HSE06 predicts that LiNiN (Pmc21) has a calculated lowest direct bandgap of 2.47 eV.
HSE06 predicts that Sr2Bi2O7 (Imma) has a calculated lowest direct bandgap of 1.93 eV, a calculated band-gap energy (incl. SOC) of 1.84 eV, a crystallographic density D_x of 7.10 g/cm³ and a decomposition energy ΔE_d (compound minus competing phases) of -46 meV/atom.
HSE06 predicts that NaBaPdAlS4 (I-4) has a calculated lowest direct bandgap of 1.97 eV, a calculated band-gap energy (incl. SOC) of 1.90 eV, a crystallographic density D_x of 3.87 g/cm³ and a decomposition energy ΔE_d (compound minus competing phases) of 68 meV/atom.
HSEsol gives CaFe2O4-type magnesium aluminate a calculated lowest direct bandgap of 7.32 eV, a crystallographic density D_x of 4.03 g/cm³ and a decomposition energy ΔE_d (compound minus competing phases) of 83 meV/atom. In the lab, MgAl2O4 (spinel, Fd-3m) shows a density of 3.6 g/cm³ (298 K).
HSE06 gives RhAsSe (Pca21) a calculated lowest direct bandgap of 2.03 eV and a calculated band-gap energy (incl. SOC) of 1.46 eV.
HSE06 predicts that Mg4W3Mo2N10H2 (P63/mmc) has a calculated lowest direct bandgap of 2.31 eV and a calculated band-gap energy (incl. SOC) of 0.89 eV.
HSE06 predicts that Bi2O3 (Ia-3) has a calculated lowest direct bandgap of 2.71 eV, a crystallographic density D_x of 9.08 g/cm³ and a decomposition energy ΔE_d (compound minus competing phases) of 129 meV/atom. Experimentally, Bi2O3 (monoclinic, P21/c) has a density of 9.04 g/cm³. Experimentally, Bi2O3 (β, tetragonal, P-421c) has a band gap of 2.58 eV.
r2SCAN gives Mg2IrO4 (Imma) a calculated lowest direct bandgap of 0.31 eV.
HSE06 predicts that Ba11Ir4O24 (I41/a) has a calculated lowest direct bandgap of 0.96 eV.
r2SCAN+U gives magnesium chromate (MgCrO4) (Cmcm) a calculated lowest direct bandgap of 2.76 eV.
r2SCANh gives rock-salt zinc oxide a calculated lowest direct bandgap of 3.92 eV, a crystallographic density D_x of 7.01 g/cm³ and a decomposition energy ΔE_d (compound minus competing phases) of 100 meV/atom. When ZnO (Fm-3m) is measured, the density is 6.91 g/cm³ (rock salt). When ZnO (P63mc) is measured, the band gap is 3.4 eV.
HSE06 gives YSiTe3 (R-3) a calculated lowest direct bandgap of 1.87 eV and a calculated band-gap energy (incl. SOC) of 1.35 eV.
HSE06 predicts that Ba5Pa4O15 (P-3c1) has a calculated lowest direct bandgap of 4.60 eV.
HSE06 predicts that cristobalite-type boron phosphate has a calculated lowest direct bandgap of 9.62 eV, a crystallographic density D_x of 2.73 g/cm³ and a decomposition energy ΔE_d (compound minus competing phases) of -195 meV/atom. In experiments on it, the density is 2.802 g/cm³ (high-cristobalite type, X-ray density).
HSE06 gives wurtzite InN (P63mc) a calculated lowest direct bandgap of 0.71 eV and a calculated band-gap energy (incl. SOC) of 0.70 eV. As measured, it has a band gap of 0.7 eV (wurtzite, 298 K, approximate) and a band gap of 0.7 eV (approximate).
HSE06 predicts that Sr3AlSb3 (Cmce) has a calculated lowest direct bandgap of 1.03 eV and a calculated band-gap energy (incl. SOC) of 0.83 eV. Experimentally, it has a band gap of 0.7 eV.